Simulation summary

Task: estimate the r²SCAN-L result for delafossite silver indium oxide (No. 166) (under biaxial strain of +1.6% in the (11-20) plane).
Answer: volume 15 Å³ per atom
Measurements on unstrained AgInO2 (R-3m) find a volume of 14.63 Å³/atom (diffraction).

Task: estimate the WC result for Li1 Pt1 Sc1 Si1 (No. 216).
Answer: lowest Γ-point phonon frequency excluding acoustic modes (imaginary reported as negative) 186.2 cm-1

Task: estimate the r²SCAN-L result for Al2 Fe1 Ir2 Ni1 Ti2 (No. 115).
Answer: density of states within about 0.2 eV of the Fermi energy 0.473 states/eV per atom

Task: estimate the HSE06 result for Ge2 Ru1 (No. 12) (remark: doubtful).
Answer: theoretical lowest direct bandgap 0.562 eV